DFT results

formula & symmetry & case & functional & remark & result & observed \\
\hline
Heusler MnPd$_{2}$Sn & - & - & MS2 & - & magnetic moment 1.08 μB/atom & saturation moment per atom 1.06 μB (L21, spontaneous magnetisation at 4.2 or 5 K) \\
D019 trititanium aluminide & - & - & EAM (force field) & - & volume 17.2 Å3/atom & volume 16.72 Å³/atom (300 K, diffraction) \\
α-oxygen (O) & - & started as C2/m & PBEsol+SOC & - & magnetic moment 1.00 μB/atom & - \\
HfTa4C3N & Cm & - & rev-vdW-DF2 & - & DOS near E$_{F}$ (about ±0.2 eV) 0.435 states/eV per atom & - \\
cubic BaNbO$_{3}$ & - & - & HSE06 hybrid DFT & - & DOS near E$_{F}$ (about ±0.2 eV) 0.210 states/eV per atom & - \\
α-cristobalite silicon(IV) oxide & - & - & rigid-ion Morse (force field) & without LO-TO splitting & highest optical phonon frequency at Γ 1087 cm⁻¹ & highest zone-centre phonon 1196 cm⁻¹ (powder, infrared spectroscopy) \\
monoclinic AuAg$_{2}$In$_{4}$ & C2/m & - & HSE12s & - & volume 22.8 Å3/atom & - \\
HgZn5S5Se & P3m1 & - & PET-OMAD-S (machine-learned potential) & - & Voigt–Reuss–Hill shear modulus 28.35 GPa; VRH Young's modulus 74.92 GPa; C11 106.7 GPa; C12 52.43 GPa; C13 44.18 GPa; C33 135.1 GPa & - \\
orthorhombic TaMoIr$_{2}$Co$_{4}$ & Cmmm & +0.75% uniaxial strain along [001] & PET-OMat-S (machine-learned potential) & - & volume 12.9 Å3/atom & - \\
MgY2HfO6 & R3 & - & GGA-PBEsol & - & enthalpy of formation -3.48 eV per atom & - \\
trigonal PdPt$_{2}$NiGe$_{2}$ & P3m1 & +3% uniaxial strain along [1-100] & GGA-PBEsol & - & volume 14.8 Å3/atom & - \\
tetragonal Ba$_{2}$CdSe$_{2}$F$_{2}$ & P$\bar{4}$m2 & - & HSE06 hybrid DFT & - & calculated minimum direct band gap 2.881 eV & - \\
orthorhombic Ru$_{2}$PtPdNi$_{4}$ & Pmm2 & on the lattice of Fe2PtPdNi4 & r2SCAN meta-GGA & - & calculated VBM–CBM gap 0.00 eV & - \\
orthorhombic La$_{2}$HfSn$_{2}$ & Immm & - & SevenNet-l3i5 (machine-learned potential) & without LO-TO splitting & highest optical phonon frequency at Γ 141 cm⁻¹ & - \\
LiNbO3-type zinc metatitanate & - & - & rigid-ion Morse (force field) & - & E$_{rel}$ (reference: R$\bar{3}$ ordering, 25% unlike pairs) -53.42 meV/atom & - \\
Ag2ZnSiSSe3 & Cm & on the lattice of Ag2CdSiSSe3 & DFT-LDA & doubtful: the gap is so narrow that the bands may be inverted & m$_{e}$* 0.06 m_0 & - \\